DFT results

Formula, Space group, System, Method, Theoretical min. direct gap [eV], expt.
monoclinic C₆H₁₈Cl₄P₂Si, P2₁/c, -, rVV10, 3.856, -
tetragonal K₂BaSiSe₄, I4̄2m, -, HSE, 3.421, -
2H-ScCuO₂, -, +0.75% uniaxial strain along [0001], HLE17, 3.030, "unstrained ScCuO2 (3-layer polytype, R-3m): optical gap 3.88 eV (powder, UV-vis absorption spectra)"
orthorhombic V₂MoO₈, Cmm2, -1.5% uniaxial strain along [100], GW (G0W0@r2SCAN), 2.585, -
orthorhombic Ba₂HfOS₃, Immm, +0.5% biaxial strain in the (001) plane, evGW0@r2SCAN, 3.237, -
C6H6N2OS2, P21, at 1 GPa, rVV10, 1.574, -
Ba3SrTa2O9, P63/m, -, HSE, 5.828, -
Pb2Hf7O16, R-3, +5.4% shear strain between [1-100] and [0001], MN12-SX, 4.795, -